Calculated properties

According to PBE+D3(BJ), ordered GaTe0.5Se0.5 in R3m, rhombohedral (-1.5% biaxial (0001) strain at constant perpendicular cell length) has a calculated band gap of 0.40 eV. In the lab, GaTe0.5Se0.5 (alloy, monoclinic, C2/m) shows a band gap of 1.8 eV (nanostructure, photoluminescence).